DFT results

yttrium tritelluride (space group No. 63)
functional: r2SCAN+rVV10
theoretical density: 6.53 g/cm3
decomposition energy (negative if stable): -21 meV per atom
cohesive energy: 4.05 eV per atom
DOS at EF: 0.20 per eV per atom

calcium manganite (space group No. 167)
functional: r2SCAN
formation enthalpy: -2.61 eV per atom
expt.: CaMnO3 (Pnma): formation enthalpy = -1238 kJ/mol (powder)

Hg2Sb4O5Br4 (space group No. 14)
functional: HSE06
computed minimum vertical gap between the valence and conduction bands: 3.24 eV

MoTaLiO6 (space group No. 113)
functional: r2SCAN with independent particles and G0W0's gap
ε∞ (IPA): 4.84
Abbe value: 24.4
polarization anisotropy of the absorption onset: 0.01 eV
linear absorption coefficient at a wavelength of 285 nm: 0.15 per μm